[MACE-MPA-0 (machine-learned potential)] monoclinic Mg3Nb2O8 (C2/m), uniaxial [001] strain of -3% (remark: without LO-TO splitting): highest zone-center phonon frequency = 803 cm-1
[vdW-DF-C09] triclinic Au2ZnGeTe2Se2 (P1): volume = 25.5 Å³/atom
[PET-OMat-S (machine-learned potential)] cubic NbRhCo4 (F-43m): bulk modulus = 196 GPa
[DFT-HSE06] Mg2NiPd (Fm-3m), on the lattice of Mg2NiCu (remark: doubtful: the cells may be in different spin or electronic states, so their differences needn't come from the stated change): lowest optical phonon at the zone centre (negative if imaginary) = 141.7 cm⁻¹
[HISS+SOC] rhombohedral Pb2Zn2SSe3 (R3m), lattice parameters set to Hg2Zn2SSe3 values: theoretical smallest direct gap = 1.182 eV
[DFT-PBEsol] tetragonal Sn2Au4SbBi (I4/mmm): density = 12.13 g/cm³, mean distance to the nearest neighbour = 2.828 Å, lattice constant a = 5.704 Å, lattice constant c = 11.41 Å, mean distance from the Sn site to its 6 nearest neighbours = 2.853 Å
[MS-B86bl] tetragonal ferric arsenate (FeAsO4) (I4_1md): largest spin moment on one atom = 2.748 μB; vs observed: FeAsO4 (P21/c): ordered moment 4.01 μB (for Fe, 4.2 K, time-of-flight neutron powder diffraction)
[DFT-PBEsol] zinc-blende GaSb (F-43m), at 1 GPa: volume = 28.0 Å³/atom
[DFT-PBEsol] orthorhombic Sr2AgZn (Amm2): phonon-limited resistivity at 300 K = 19.0 μΩ cm
[DFT-r2SCAN] CaLaCu4 (Imm2): formation energy = -0.14 eV/atom
[BEEF-vdW] tetragonal LaAuSb2 (P4/nmm) (remark: doubtful): density of states within about 0.2 eV of the Fermi level = 0.360 states/eV per atom
[DFT-PBEsol] orthorhombic YCuAg (Cmcm): phonon-limited resistivity at 300 K = 20.1 μΩ cm
[PET-OMat-S+D3(BJ) (machine-learned potential)] orthorhombic In4P3Sb (Amm2): volume = 27.8 Å³/atom
[DFT-PBEsol] tetragonal LiCuC2 (P4/mmm): bulk modulus = 56 GPa
[PBE0-1/3] orthorhombic Cu2S3 (Fdd2): theoretical band gap = 2.86 eV
[DFT-HSE06] monoclinic Mg4TaNbN6 (Cm), +2.4% (100) biaxial strain, out-of-plane dimension fixed: theoretical smallest direct gap = 3.998 eV
[DFT (LDA)] α-silver gallium oxide (R-3m): volume = 11.6 Å³/atom; vs observed: AgGaO2 (Pna21): volume 13.59 Å³/atom (293 K, diffraction)
[PET-OMat-S (machine-learned potential)] MnP-type platinum monogermanide, +3% (001) biaxial strain, out-of-plane dimension fixed (remark: without LO-TO splitting): highest zone-center phonon frequency = 220 cm-1
[HSE12s] tetragonal MgZn3Zr4Rh4 (I4mm): theoretical band gap = 0.00 eV
[DFT-r2SCAN] tetragonal Sn2C (I-4m2): density of states within about 0.2 eV of the Fermi level = 0.325 states/eV per atom
[vdW-DF-cx] orthorhombic HfAgInSn (Pmmm): density of states within about 0.2 eV of the Fermi level = 0.410 states/eV per atom, mean Fermi velocity = 6.499 10⁵ m/s
[OFR2] cubic Sr3GaO (Pm-3m): volume = 26.3 Å³/atom
[SCAN] half-Heusler HfIrAs: volume = 18.3 Å³/atom
[HISS] MgZrPd2 (I4/mmm): density of states within about 0.4 eV of the Fermi level = 0.501 states/eV per atom
[DFT-r2SCAN] monoclinic Ti2N2O (C2/m) (remark: without LO-TO splitting): highest zone-center phonon frequency = 698 cm-1
[DFT-r2SCAN] Pb2AlNbO6 (I4/m): formation energy = -2.41 eV/atom
[Stillinger-Weber (force field)] rhombohedral Cd4Zn3S7 (R3m): shear modulus (Hill average) = 38.94 GPa, Young's modulus (Hill average) = 99.98 GPa, elastic constant C11 = 137.3 GPa, elastic constant C12 = 49.22 GPa, elastic constant C13 = 46.62 GPa, elastic constant C33 = 134.2 GPa
[PET-OMat-S (machine-learned potential)] orthorhombic HfZrTa2N2 (Imma): transverse speed of sound in a polycrystal = 2.829 km/s, elastic Debye temperature = 386.3 K
[AM05] triclinic K2Sb2STe2Se (P1): volume = 36.4 Å³/atom
[DFT-r2SCAN] ZrPb2 (Cmcm): density of states within about 0.2 eV of the Fermi level = 0.355 states/eV per atom
[HSEsol] tetragonal LaScPt2Zn (I-4m2), biaxial ε_∥ = +3%, (001) plane (remark: without LO-TO splitting): highest zone-center phonon frequency = 244 cm-1
[HISS] SnGe3O8 (R-3): theoretical band gap = 4.62 eV